lithium nickel vanadium oxide (Li3Ni2VO6) (C2/m, #12) by PBE+U => maximum site-projected spin moment 1.730 μ_B
copper nickel oxide (CuNi2O3) (P-3m1, #164) by PBE => magnetic moment per atom 0.50 μ_B/atom
MgBi2TiO6 (R-3), +1.5% biaxial strain in the (0001) plane by B3LYP => calculated electronic band gap 4.17 eV
scrutinyite-type tin dioxide by PBE => volume 12.2 Å^3/atom; vs experiment: SnO2 (P42/mnm): volume = 11.91 Å³/atom (diffraction)
aluminum gallium oxide (AlGaO3) (R3c, #161), +2.4% biaxial strain in the (0001) plane by r²SCAN => lowest zone-centre optic mode frequency (negative when imaginary) 185.6 1/cm, direction-averaged optical dielectric constant 3.609, polarization-averaged long-wavelength refractive index 1.900, optical birefringence (extraordinary minus ordinary) -0.050
L12 Fe3Ni (Pm-3m, #221), +1% uniaxial strain along [001], other dimensions held by MACE-MPA-0 (machine-learned potential) => E_strain 0.562 meV per atom, uniaxial stress σ (positive in tension) 1.546 GPa
tungsten zirconium germanide (WZrGe2) (P4/mmm, #123), at 5 GPa by r²SCAN => volume 16.4 Å^3/atom
CsW3O9 (P6/mmm) by LDA => calculated electronic band gap 0.00 eV